First-principles data

Crystal, Symmetry, System, Method, Remark, Result, measured
Se2Sn3Te, "P-3m1, #164", -, PET-OMat-S (machine-learned potential), -, Hill shear modulus 23.03 GPa; E_Hill 58.88 GPa; elastic stiffness c11 73.83 GPa; elastic stiffness c12 24.94 GPa; elastic stiffness c13 34.92 GPa; elastic stiffness c33 60.76 GPa, -
Ca3Ga, "Fm-3m, #225", under 6 GPa pressure, r2SCAN+D4, -, average DOS within approximately ±0.2 eV of the Fermi level 0.718 states/eV per atom; average Fermi velocity 3.481 10⁵ m/s, -
Li2Pt, P6/mmm, -, PBEsol, -, average DOS within approximately ±0.2 eV of the Fermi level 0.235 states/eV per atom; average Fermi velocity 8.015 10⁵ m/s, -
LaScO3, C2/m, at 3 GPa, LDA, doubtful, directionally averaged hole effective mass (harmonic mean) 1.792 m_0, -
Mn3NZn, "Pm-3m, #221", -, SCAN, not the ground state; doubtful, average volume per atom 12.1 Å^3/atom, volume 11.88 Å³/atom (diffraction)
Nb3O8W, "C2/m, #12", "-2.25% (001) biaxial strain, out-of-plane dimension fixed", PBEsol, -, average DOS within approximately ±0.4 eV of the Fermi level 0.415 states/eV per atom; strain energy per atom 20.41 meV/atom; ⟨σ_∥⟩ (tension positive) -12.39 GPa, -
In5AlN6, P31m, -, PET-OMat-S+D3(BJ) (machine-learned potential), -, average volume per atom 14.7 Å^3/atom, -
N2TaTi, "P4/mmm, #123", -, PBE, -, formation energy -1.31 eV/atom, -
AuClCuI, "Pmm2, #25", -, PBEsol, -, average volume per atom 25.4 Å^3/atom, -
CrO3Ti, "R32, #155", +3% (0001) biaxial strain, PBE, -, average volume per atom 10.5 Å^3/atom, -
Hg6PbS7, "R3m, #160", -, r2SCAN, -, average volume per atom 27.3 Å^3/atom, -
B2 AlRu, "Pm-3m, #221", -, PBEsol, -, average DOS within approximately ±0.2 eV of the Fermi level 0.809 states/eV per atom; average Fermi velocity 5.494 10⁵ m/s; directionally averaged bare plasma frequency 7.691 eV; direction-averaged ρλ 5.629 10⁻¹⁶ Ω m², -
HfN4Ta2Zr, "Cmmm, #65", under 3 GPa pressure, MACE-MPA-0 (machine-learned potential), -, average volume per atom 11.3 Å^3/atom, -
MoSe2Te2W, "Pm, #6", +2% axial strain in the [100] direction, TPSS, -, average DOS within approximately ±0.4 eV of the Fermi level 0.322 states/eV per atom, -
Al3GaIn2N6, "Cm, #8", -, PBEsol, -, average volume per atom 12.1 Å^3/atom, -
Co6Ge3Si3Zr, "P-6m2, #187", +0.8% (0001) biaxial strain, r2SCAN, -, average volume per atom 12.5 Å^3/atom, -
NbAsP, Cm, at 4 GPa, PBEsol, -, a 9.043 angstrom; cell parameter along the b axis 3.272 angstrom; cell length c 13.28 angstrom; mass density 6.775 g/cc; average nearest-neighbor distance ⟨d_NN⟩ 2.493 angstrom; shortest center-to-vertex distance in the Nb coordination polyhedron 2.534 angstrom, -
Mg4TeSSe2, Pm, -, PBEsol, -, electron effective mass 0.21 m_0, -
Hf5WCN5, P3m1, at 8 GPa, r2SCAN, -, average volume per atom 11.2 Å^3/atom, -
AlBi2O6Ti, "P4/mmm, #123", -, SevenNet-l3i5 (machine-learned potential), -, lowest Γ-point phonon frequency excluding acoustic modes (imaginary reported as negative) -198.4 cm-1, -
AlO4Ta, "C2/m, #12", +1.5% (001) biaxial strain, PBE, doubtful, directionally averaged hole effective mass (harmonic mean) 3.140 m_0, -
Co6Zr7, "R-3m, #166", -, PBEsol, -, formation energy -0.29 eV/atom, -
SSe2TeZn4, "P-42m, #111", -, PW91, -, bulk modulus B 53 GPa, -
RuCoIrPtSi8, Pmm2, +2.4% biaxial strain in the (001) plane, PBEsol, -, average DOS within approximately ±0.4 eV of the Fermi level 0.321 states/eV per atom, -
C3Sn, "P-4m2, #115", -0.8% axial strain in the [001] direction, PBE, -, avg. transverse strain ε_T 0.219 %, -
Mg3O4Zn, "Pm-3m, #221", -, PET-OMat-S+D3(BJ) (machine-learned potential), -, Hill shear modulus 113.1 GPa; E_Hill 278.1 GPa; ΔE relative to R-3m -3.09 meV/atom; Poisson's ratio (Hill) 0.229; longitudinal wave velocity of the polycrystalline aggregate 8.538 km s⁻¹; transverse sound velocity v_t of the polycrystalline aggregate 5.060 km s⁻¹, -
Pd4GeSi3, R3, on the lattice of Co4GeSi3, PBEsol, -, average nearest-neighbor distance ⟨d_NN⟩ 2.350 angstrom; average Pd-site bond length (13 nearest neighbors) 2.543 angstrom, -
scacchite (Cl2Mn), -, -, rev-vdW-DF2, not the ground state, a 3.661 angstrom; cell length c 17.39 angstrom; mass density 3.106 g/cc; average nearest-neighbor distance ⟨d_NN⟩ 2.530 angstrom, "a = 3.711 Å (hexagonal), density 2.977 g/cm³ (scacchite, given as specific gravity)"
KNbO6SrZr, "P4/nmm, #129", -, HSE06@PBE, -, computed bandgap 2.99 eV, -
Ba2Cu3O7Sc, "Pmmm, #47", -, SevenNet-0 (machine-learned potential), without LO-TO splitting, top zone-centre optical mode 602 cm-1, -
N8Si3Zr3, "R3, #146", +1.6% axial strain in the [0001] direction, PBE, -, computed bandgap 2.43 eV, -
GdInO3, "C2/m, #12", -, PBE, -, magnetic moment per atom 1.40 Bohr magnetons per atom, -